| compound | space group | case | functional | remark | result | measured |
|---|---|---|---|---|---|---|
| Ti5Co2 | P-1 | - | HSE06 | - | density of states within about 0.4 eV of the Fermi level 0.392 states/eV per atom | - |
| Sr₃SiO(100) slab | Pnma, no. 62 | 14.1 Å thick | BEEF-vdW | - | ionization energy 2.2 eV | - |
| B19′ NiTi(100) slab | - | 5.6 Å thick | LDA | - | work function 3.4 eV | - |
| ZrHf2S | Cmcm | - | HSE12 | - | calculated band gap 0.0 eV | - |
| PdAu₂In₆(001) slab | Immm, no. 71 | 20.6 Å thick | PBEsol | - | surface energy 0.8 J/m2 | - |
| BiRhBr6 | C2 | - | HSE06+D3 | - | volume 32 Å³/atom | - |
| CsNa2H2F | Immm | (010) surface, 9.2 Å film | HISS+SOC | - | electron affinity 0.6 eV | - |
| InGa2N2As | Imm2 | (010) surface, 3.6 Å film | r2SCAN | - | surface energy 0.6 J/m2 | - |
| CrRu₂(101̄0) slab | P6₃/mmc, no. 194 | 3.6 Å thick | LDA | - | density of states within about 0.2 eV of the Fermi level 1.236 states/eV per atom | - |
| W₃Ta₂MoAl₂ | Pm, no. 6 | - | EAM (force field) | - | transverse speed of sound in a polycrystal 2.692 km/s; elastic Debye temperature 347.9 K | - |
| chalcopyrite LiAlTe₂ | - | aluminum-site cadmium, 1/16 substitution | PBEsol | - | substitution energy 1.4 eV | - |
| BaMg₄In₈ | C2/m, no. 12 | neutral interstitial indium, 26-atom supercell, elemental reference states | GAM | doubtful: it includes the strain energy of another functional's geometry | defect formation energy 2.8 eV | - |
| Ca₄In₂O | I4₁/amd, no. 141 | - | r2SCAN | - | calculated band gap 0.0 eV | - |
| NaAg₂InCl₆ | R3, no. 146 | indium-site lead, 1/4 substitution | TM | doubtful | net spin moment of the cell 0.495 μB; largest spin moment on one atom 0.051 μB | - |
| VRu₃Si₂ | P4/mmm, no. 123 | neutral ruthenium antisite on the silicon site, supercell size: 24 atoms | PBEsol+DMFT | - | largest lasting moment of a d shell in the paramagnet 0.432 μB; largest instantaneous moment of a d shell 1.893 μB | - |
| SnSeTe | Pnma, no. 62 | tin-site bismuth, 1/8 substitution | MS2 | - | density of states within about 0.4 eV of the Fermi level 0.260 states/eV per atom | - |
| LaY3Lu2N6 | C2 | - | PBEsol | doubtful: the cell and its end members may not have kept one structure | energy of mixing from LaY5N6 and LaLu5N6 in the C2/m structure 6.091 meV/atom | - |
| MgSc3Ni2 | P4/mmm | - | TASK | - | density of states within about 0.2 eV of the Fermi level 0.594 states/eV per atom | - |
| HfZr2S3Se3 | R3 | sheet, 1 layer | HISS+SOC | - | calculated band gap 1.7 eV | - |
| Sr₉In₃O₂ | P3̄m1, no. 164 | neutral interstitial indium, supercell size: 28 atoms | PBEsol+D3(BJ) | - | density of states within about 0.4 eV of the Fermi level 0.868 states/eV per atom | - |
| YBiO3 | R-3 | (0001) surface, 19.7 Å film | HSE06 | - | calculated band gap 3.7 eV | YBiO3 (defective fluorite-type cubic, Fm-3m): smallest direct gap = 3.6 eV (film, spectroscopic ellipsometry and optical transmission) |
| La₂Sn₂O₇ pyrochlore | - | tin-site rhenium, 1/8 substitution | vdW-DF-C09 | - | net spin moment of the cell 3 μB; largest spin moment on one atom 2.123 μB | - |
| 3C-SiC | - | silicon-site tellurium, 1/16 substitution | PBEsol | - | substitution energy 6.3 eV | - |
| CrAl₁₂ | - | slab model of the (001) surface, approximately 8 Å thick | rMS-RPBEl | - | spin polarisation near the Fermi level -0.35 %; largest spin moment on one atom 1.843 μB | - |